Computed values

| crystal | symmetry | system | theory | remark | result | observed |
|---|---|---|---|---|---|---|
| CsCl-type rhodium aluminide | - | - | RPA@PBEsol//rev-vdW-DF2 | not checked against measurements | formation energy per atom -1.12 eV/atom | formation enthalpy = -212.7 kJ/mol (powder, direct synthesis calorimetry) |
| melt-quenched amorphous InGaZnO4 (quench rate 3 K/ps) | - | O atom (bonded to 3 In and 1 Ga; 3.88 Å from the defect) at interstitial H (charge +1; as a hydroxyl; nearest metals Ga at 2.5 Å, Ga at 2.6 Å, In at 2.6 Å, In at 2.7 Å and In at 2.7 Å) | HSE06 on r2SCAN geometries | such values missed their lab check; a learned potential made the glass | C_Q (e²qQ/h) of ¹⁷O 4.55 MHz | - |
| pristine iridium (111) substrate | - | Cl atom (in Cl2Ti; bonded to Ti) of the adsorbed product of the step TiCl3* → TiCl2* + Cl* (earlier: TiCl4 dissociates at its bond to Cl), 0.98 nm⁻² coverage | PBEsol ΔSCF on r2SCAN+rVV10 geometries | not checked against measurements; the product may have lower forms | Cl 2p3/2 binding energy plus the adsorbate-free surface's work function minus the 2p3/2 binding energy of Cl bonded to Ti in gaseous TiCl4 -2.34 eV | - |
| one platinum atom incorporated on the titanium sublattice of Al3Ti at 1.3 Å below the aluminum-terminated (110) face | - | - | rev-vdW-DF2 | this method missed its lab check on pure metals | E_f(Pt_Ti) with respect to solid Pt and Ti -0.24 eV; segregation energy E_seg with respect to the same type of site at a depth of 4.0 Å (negative if this site is favoured) 0.12 eV | - |
| amorphous HfO2 with 6.7 OH per 100 Å² of surface | - | reaction [C5H7O2]* + HfCp2Cl2 → Cl* + [C5H7O2]Hf(C5H5)2Cl* (HfCp2Cl2 = dichlorobis(cyclopentadienyl)hafnium) at a full inhibitor layer of acetylacetone (enol) (bound by Hacac + OH* → C5H7O2* + H2O; 3.3 per nm²), surface cell area 1.19 nm² | r2SCAN+rVV10 | not checked against measurements; one patch of a glass that a learned potential made | ΔE, separated reactants → adsorbed products 0.04 eV | - |
| Sc-doped wurtzite GaN with Sc on 33.3% of cation sites | - | -3% biaxially strained (0001) film, disorder represented by a single Ga32Sc16N48 SQS, concerted polarization flip through the flat-layered hexagonal structure | r2SCAN+rVV10 | not checked against measurements | transition-state energy for polarization switching, relative to the initial polar state 511.6 meV per formula unit; total energy change on polarization reversal with the dopant configuration frozen 1.0 meV per formula unit | - |
| disilicon dinitride oxide (Si2N2O) | #36 | O-on-N antisite defect (ON), minimum-energy configuration at every charge state | HSE06 | not checked against measurements | change in defect formation energy at -1.5% volumetric strain under hydrostatic deformation, charge state -1, Fermi level at the VBM 22 meV; change in defect formation energy at +1.5% volumetric strain under hydrostatic deformation, charge state -1, Fermi level at the VBM -18 meV; E_form(ε_biax = -2%) − E_form(ε_biax = 0), (001) plane, q = -1, EF = EV 282 meV; E_form(ε_biax = +2%) − E_form(ε_biax = 0), (001) plane, q = -1, EF = EV -271 meV; formation energy change ΔE_form at the VBM for defect charge -1 (uniaxial stress ∥ [100], -1% strain) 44 meV; formation energy change ΔE_form at the VBM for defect charge -1 (uniaxial stress ∥ [100], +1% strain) -51 meV | - |
| Si (Fd-3m) with Al on 1.85% of the Si sites (9.2×10²⁰ cm⁻³) | - | periodic array of neutral dopants, at the undoped r2SCAN lattice, no spin-orbit coupling | r²SCAN | not checked against measurements | doping-induced shift of the lowest VBM-derived level -0.583 eV; Bloch spectral weight of the lowest level of the split VBM 10 %; energy shift upon doping of the second-lowest component of the split valence band maximum 0.166 eV; VBM spectral weight (second split component from the bottom) 89 % | - |
| SiO2/Si(001) | - | O dangling bond (backed by one Si) (charge -1; 4.0 Å into the amorphous SiO2 from the interface; nearest its centre are O at 0.0 Å, Si at 1.6 Å and Si at 1.8 Å) in a stack | PBEsol on HSE06 geometries | atoms' shifts narrowly missed their lab check; one small model of the interface | defect-induced ΔEB(O 1s) (initial state, averaged over 2 atoms 2.7 Å from the defect center) -0.68 eV; Si 2p ΔBE due to the defect (initial state, single atom, r = 3.4 Å from the defect centre) -0.67 eV; O 1s ΔBE due to the defect (initial state, single atom, r = 3.5 Å from the defect centre) -0.49 eV; O 1s ΔBE due to the defect (initial state, single atom, r = 3.6 Å from the defect centre) -2.09 eV; defect-induced Si 2p core-level binding energy shift (initial-state approximation, single atom at 3.7 Å from the defect centre, lower-valued of 2 groups there) -0.96 eV; defect-induced ΔEB(Si 2p) (initial state, averaged over 2 atoms 3.7 Å from the defect center, higher of 2 distinct values there) -0.86 eV | - |
| Si–Sn oxidation by H2O2(aq) in SiGeSn modeled as the SiH3-SnH3 cluster | - | reactants plus 3 explicit H2O, etchant conc. 1 M, multistep oxidative route | ωB97M-V/SMD//B3LYP-D4 | this method missed its lab check; the change with temperature is unreliable | Gibbs free energy of activation ΔG‡ at 80 °C for the greatest climb from the reactants or any previously reached minimum 129.6 kJ mol⁻¹; log₁₀(k_TST/s⁻¹) per bond (80 °C, [etchant] = 1 M) -6.3 | - |
| amorphous Si3N4 with 4.3 NH2 and 4.3 NH per nm² | - | reaction N-H* + HfCp(NMe2)3 → N-Hf(C5H5)(NMe2)2* + HNMe2 (HfCp(NMe2)3 = (cyclopentadienyl)tris(dimethylamido)hafnium) at a full inhibitor layer of hexafluoroacetylacetone (enol) (bound by Hhfac + NH2* → C5HO2F6* + NH3; 1.7 per nm²), 1.16 nm² cell | rev-vdW-DF2//r2SCAN+rVV10 | not checked against measurements; a spectator ligand has slipped on or left its metal; its edge-sharing tetrahedra may be unusually reactive; one patch of a glass that a learned potential made; the slab has a lower form | ΔE, separated reactants → adsorbed products 1.66 eV | - |
| amorphous In-Zn oxide (In:Zn = 1:1) | - | O atom (neighbours Zn at 1.93 Å (which has 4 O), Zn at 1.97 Å (4 O), In at 2.09 Å (5 O); 2.53 Å from the defect) at interstitial H (charge 0; as H on metal; nearest metals Zn at 1.7 Å, In at 2.2 Å, Zn at 2.3 Å, In at 2.6 Å and Zn at 2.9 Å) | HSE06 on r2SCAN geometries | a learned potential made the glass; the structure isn't a minimum in HSE06; this form is never the stable one in HSE06 | s-orbital spin population in the atom's PAW sphere 0.003 electrons; p-projected spin density integrated over the atomic PAW sphere 0.100 electrons | - |
| rutile TiO2 with 2 Al for Ti and 1 O vacancy in 8 formula units | - | lowest arrangement found, (101) film strained 50% of the way to the lattice of RuO2, space group P1, the ideal rutile cell's axes | GGA-PBEsol | not checked against measurements; undoped rutile TiO2 comes out much too soft; includes local shifts around the defects | average Ti polar off-centering along a 0.041 Å; avg. Ti polar shift ∥ b 0.040 Å; mean Ti polar displacement ⟨uc⟩ 0.045 Å; P_ionic from formal oxidation states 13.2 μC cm⁻² | - |
| amorphous ternary oxide containing gallium and zinc in a mole ratio of 2 to 1 | - | Zn atom (bonded to 4 O; 3.95 Å from the defect) at interstitial H (charge -1; as H on metal; nearest metals Zn at 1.6 Å, Zn at 1.7 Å, Zn at 2.4 Å, Zn at 2.8 Å and Ga at 3.5 Å) | r²SCAN | such values missed their lab check; a learned potential made the glass; usually not the lowest form at this charge; includes a lasting rearrangement of the glass | ⁶⁷Zn quadrupolar coupling constant C_Q 26.9 MHz; electric-field-gradient (EFG) asymmetry η 0.23 | - |
| nitrogen incorporated in place of oxygen in an amorphous oxide of In, Ga and Zn in the atomic ratio 2:1:1 | - | oxygen site, original nearest neighbors: Ga 1.87 Å, In 2.10 Å, In 2.25 Å | HSE06 (relaxed in HSE06) | a learned potential made the glass; not checked against measurements, and a related check on crystals missed; one site in one model | donor ionization energy (+1/0) 0.51 eV; (0/−1) charge transition level below the CBM 0.73 eV; (+1/−1) charge transition level above the VBM 1.76 eV; (+1/0) charge transition level above the VBM 1.87 eV; acceptor ionization energy (0/−1) 1.66 eV | - |
| Si0.5Ge0.5(100)-(2×1), each dimer atom carrying one H, after 2.4 HF per nm² have adsorbed | - | 1.23 nm² supercell | r2SCAN+rVV10 | a rebuilt layer, which a real surface needn't reach; one random arrangement of the alloy | Q_Bader (mean) of added H bound to 1 Ge -0.31 e; average H–Ge bond length of added H bonded to 1 Ge 1.536 Å | - |
| Al substituting for Ru at the coincidence interface of RuAl(110) with Ta-terminated WC-type TaN(0001) | - | one antisite atom per 1.51 nm², matched at 6:10 surface cells, rotated by 24.7°, TaN strained by 1.6% and -0.5% | r²SCAN | not checked against measurements; an idealized interface, with no sites tried inside the TaN | ΔE_seg for the lowest-energy segregation site, bulk RuAl substitutional reference (negative = attractive) 0.09 eV | - |
| Si36F8O68 model of FSG (SiOF) containing 7 atom % F | - | one NO molecule, most stable location in one simulation box, center-to-nearest-atom distance in undisturbed glass: 3.12 Å, shortest contact: N···O 2.91 Å | r2SCAN+rVV10 | not checked against measurements; the glass is a bond-switching model; the search can miss sites where the gas takes an electron or reacts | solution energy (relative to the free gas, negative if bound) -0.34 eV; zero-point energy correction to the solution energy 0.02 eV | - |
| fluorinated wurtzite ZnO(10-10), with 11.9 F per nm² | - | surface O atom (bonded to 4 Zn; 2.6 Å below the surface's top heavy atom; one of 4 alike) | HSE06 ΔSCF on r2SCAN+rVV10 geometries | its lab check passed, but had no case like this; the surface is metastable, as it has a lower form | O 1s ionization potential (IP, relative to vacuum, aligned to one experimental line) 537.03 eV; O 1s CLS relative to the substrate component -0.21 eV | - |
| amorphous-phase In2O3 | - | In atom (bonded to 5 O; 3.10 Å from the defect) at interstitial H (charge -1; as H on metal; nearest metals In at 1.9 Å, In at 2.0 Å, In at 2.9 Å, In at 3.1 Å and In at 3.1 Å) | LAK on r2SCAN geometries | such values missed their lab check, which had only other elements; a learned potential made the glass; usually not the lowest form at this charge | ¹¹⁵In C_Q 309 MHz | - |
| single Y atom on free-standing monolayer 1H-MoS2 with one S of the top layer substituted by O | - | adsorption minimum, atom coming from beneath the sheet | r2SCAN+rVV10 | - | electrons lost by Y according to Bader charge analysis 1.72 e; Hirshfeld-partitioned spin magnetization on Y 0.16 μB; net magnetic moment (spin) 1 μB; shortest Y–S distance d_min 2.44 Å; shortest Y–Mo distance d_min 3.44 Å | - |
| O interstitial in amorphous Ga-Zn-O (Ga:Zn = 1:1) | - | site relaxing to an O–O peroxide dimer in the 0 charge state, with neighbors Ga at 1.91 Å and Zn at 2.00 Å on one end, Ga at 1.89 Å and Zn at 2.32 Å on the other | HSE06 | a learned potential made the glass; not checked against measurements, and a related check on crystals missed; the RPA puts such levels lower in energy; one site in one model | (0/−2) charge transition level below the CBM 1.48 eV | - |
| SiOₓ (amorphous, x = 1.75, cell formula Si40O70) | - | one H2 molecule, diffusion bottleneck of a single cell, in an Si7O5 ring, centered 1.91 Å from the closest atom of the guest-free glass, closest contact d(H–O) = 2.19 Å | PBE0-D3(BJ) on r2SCAN+rVV10 geometries | not checked against measurements; the glass is a bond-switching model | bottleneck energy of the easiest permeation path through the glass, relative to the permeant in vacuum 0.54 eV; energy barrier for diffusion along the easiest path through the glass (highest point minus lowest-energy site) 0.70 eV | - |
| bare RuAl (110) substrate | - | C atom (bonded to O and 2 C, and to Ru of the surface; one of 2 alike) of intact adsorbed hexafluoroacetylacetone (enol), 1.00 nm⁻² coverage | r2SCAN ΔSCF on r2SCAN+rVV10 geometries | not checked against measurements | core-level C 1s binding-energy shift (relative to C bonded to O and 2 C in gaseous Hhfac, 1.31, 1.36 and 1.52 Å from its heavy neighbours, after adding the adsorbate-free surface's work function) -3.82 eV; initial-state part of the C 1s shift (relative to C bonded to O and 2 C in gaseous Hhfac, 1.31, 1.36 and 1.52 Å from its heavy neighbours, after adding the adsorbate-free surface's work function) -1.06 eV; final-state (screening) part of the C 1s shift (relative to C bonded to O and 2 C in gaseous Hhfac, 1.31, 1.36 and 1.52 Å from its heavy neighbours, after adding the adsorbate-free surface's work function) -2.76 eV | - |
| hydroxylated α-Al2O3 substrate, (0001) face, bridging OH site density 15.3 nm⁻² | - | reaction O-H* + (O)2AlMe* → (O)3Al* + CH4 (later ligand exchange; following O-H* + AlMe3 → O-AlMe2* + CH4 and then O-H* + O-AlMe2* → (O)2AlMe* + CH4; the grafted Al is bonded to one Al, two O and one OH of the surface), 1.37 nm² supercell | r2SCAN+rVV10 | - | zero-point vibrational energy correction to the barrier height -0.10 eV; ZPE(separated products) − ZPE(initial state) -0.05 eV | - |
| gas-phase reaction MoF5(NEt2) → MoF5 + NEt2 | - | - | PBE0-D3(BJ) | - | Mo-L bond length in the reactant (L = leaving ligand, bound through N) 1.906 Å; total Wiberg-Mayer bond order to the leaving ligand 1.15; inverse compliance constant of the breaking bond 390 N/m; q_Bader(LG), reactant (LG = leaving group) -0.07 e; De (frozen fragment geometries) 321 kJ mol⁻¹ | - |
| an isolated pair of neutral W and Bi atoms | - | lowest electronic state found, spin-unrestricted | scalar-relativistic r2SCAN | - | ⟨S**2⟩ at r = 1 Å 0.75; ⟨S**2⟩ at r = 1.1 Å 0.75; ⟨S**2⟩ at r = 1.2 Å 0.75; ⟨S**2⟩ at r = 1.3 Å 0.78; ⟨S**2⟩ at r = 1.4 Å 0.82; ⟨S**2⟩ at r = 1.5 Å 0.94 | - |
| monoclinic zirconium dioxide | - | K interstitial (K_{i}) | HSE06 | a lower state may be missing; the carriers may be the host's own; this method missed its lab check on levels | 300 K emission peak width (FWHM) for capture of a VBM hole by the 0 charge state 0.56 eV | - |
| SiCl2F2 adsorbed on Si-terminated Mo5Si3(110) | - | - | detailed balance with unit sticking on rev-vdW-DF2 | this method missed its lab check on binding energies | log10 of the rate constant for desorption in s⁻¹ at 200 °C 13.0; log10 of the rate constant for desorption in s⁻¹ at 300 °C 13.5; log10 of the rate constant for desorption in s⁻¹ at 400 °C 13.7 | - |
| asymmetric Σ75 boundary between bcc Mo grains with (3 -4 0) and (2 -11 10) boundary planes, misorientation 52.2°, with an interstitial C atom | - | site 87 of 140, sorted from most to least stable with an ML potential, 0.67 solute atoms nm⁻² | r²SCAN | - | smallest distance between an carbon atom and any molybdenum atom 1.98 Å; q_Bader(C solute) -1.55 e; Voronoi volume of the C solute 9.3 Å³ | - |
| gas-phase insertion reaction of SiCl2 with TiF4 giving Ti(SiCl2F)F3 | - | - | CCSD(T)//ωB97X-D3(BJ) | the same calculation in ωB97M-V missed its lab check on activation energies; a lower saddle may exist; its basis overbinds saddles with such heavy atoms, so the barrier is probably too low | enthalpy of activation at 298 K (singlet pathway, from separated reactants) 0.8 kJ mol⁻¹ | - |
| Si(110), with one H on each top Si atom | - | etch step (*Si)(*SiH)SiCl2 + Cl2(g) → (*SiH)SiCl3 + *SiCl (Cl2 breaking the Si-Si back bond; once the site has reacted with 1 HCl), 1.25 nm² cell | HSE06-D3(BJ)//r2SCAN+rVV10 with a ωB97M-V cluster correction | not checked against measurements | initial-state adsorption energy Ead (negative for binding) -0.23 eV; reaction energy ΔEr (product relative to isolated reactants) -4.39 eV | - |